DFT results

According to PBE, epsilon-dititanium nitride has a V/N of 12 A^3/atom. Experimentally, it has a volume of 12.37 Å³/atom (diffraction).
According to PBEsol, ClFeO3Sr2 (space group P4/nmm, tetragonal) (remark: doubtful) has a near-Fermi-level density of states (DOS, window half-width ≈ 0.4 eV) of 0.281 states/eV per atom and a spin polarization ratio near the Fermi energy of -57.49 %.